First-principles data

Calculations on LuTaO4 (lutetium tantalum oxide) (I-4m2) with PBE0 yield a calculated E_gap of 4.81 eV. With PET-OMAD-S+D3(BJ) (machine-learned potential), we obtain for Sr2BiTaO6 (Pmm2) (at 6 GPa) a mean atomic volume of 14.8 A^3/atom. With r2SCAN+rVV10, we obtain for TaSTe (P-6m2) a near-Fermi-level density of states (DOS, window half-width ≈ 0.2 eV) of 1.101 states/eV per atom. With DFT-PBEsol, we obtain for a freestanding sheet of TlGaS2 (thallium gallium sulfide) a calculated E_gap of 1.17 eV. In the lab, BaTiO3 (Amm2) shows a = 3.984, b = 5.674, c = 5.692 Å (diffraction, on the paper's own axes). In the lab, unstrained BaTiO3 (phase II) shows a density of 6.02 g/cm³ (calculated density, as from X-ray cell). With DFT-PBEsol, we obtain for BaTiO3 (Amm2) (+2.4% biaxial strain in the (001) plane) a cell length a of 4.056 Å, a b of 5.820 Å, a c of 5.646 Å, a density ρ of 5.810 g cm⁻³, a mean nearest-neighbour distance of 2.070 Å and a distance from oxygen to the closest atom in its first coordination shell of 1.859 Å. With GFN1-xTB (tight binding), we obtain for B5N2P3 (Imm2) (+1% equibiaxial strain in (010)) a mean atomic volume of 9.5 A^3/atom. Calculations on Li3MnNi4O8 (lithium manganese nickel oxide) (C2/m) with PBE+U yield a mean atomic volume of 9.0 A^3/atom. Calculations on AlTaO4 (C2/m) (-1.2% biaxial strain in the (001) plane) with DFT-PBEsol yield an effective mass of electrons of 1.14 m0. With DFT-PBEsol, we obtain for Ti3Ni3Ga2B (titanium nickel gallium boride) (Amm2) (+2% equibiaxial strain in (001)) a cell length a of 3.043 Å, a b of 11.72 Å, a c of 6.498 Å, a density ρ of 6.732 g cm⁻³, a mean nearest-neighbour distance of 2.324 Å and a distance from gallium to the closest atom in its first coordination shell of 2.422 Å. With PET-OMAD-S (machine-learned potential), we obtain for Na2In2GeS6 (Cc) (uniaxial strain ε = +0.75% along [100]) a strain energy per atom of 0.024 meV atom⁻¹ and a longitudinal stress in uniaxial tension (+) or compression (−) of 0.095 GPa. Calculations on Mg2Cd2SeTe3 (Amm2) (uniaxial strain ∥ [001]: +2%, transverse dimensions constant) with DFT-PBEsol yield a calculated min. direct gap of 0.959 eV. Calculations on Ge5Sn (I-4m2) with vdW-DF-cx yield a near-Fermi-level density of states (DOS, window half-width ≈ 0.2 eV) of 0.047 states/eV per atom. With DFT-PBEsol, we obtain for orthorhombic tridymite (SiO2) (C222_1) (+0.75% equibiaxial strain in (001)) a strain energy per atom of 0.144 meV atom⁻¹ and a mean biaxial stress (tension positive) of 0.472 GPa. Calculations on PdNi7Si8 (Cm) with RPBE yield a near-Fermi-level density of states (DOS, window half-width ≈ 0.4 eV) of 0.279 states/eV per atom. Calculations on Nb3WO8 (niobium tungsten oxide) (Cmmm) (+1% equibiaxial strain in (010)) with PET-OMat-S (machine-learned potential) yield a strain energy per atom of 3.755 meV atom⁻¹ and a mean biaxial stress (tension positive) of 4.523 GPa. Calculations on O3-type NaCrS2 (-3% equibiaxial strain in (0001)) with DFT-r2SCAN (remark: without LO-TO splitting) yield a top zone-centre optical mode of 361 cm^-1.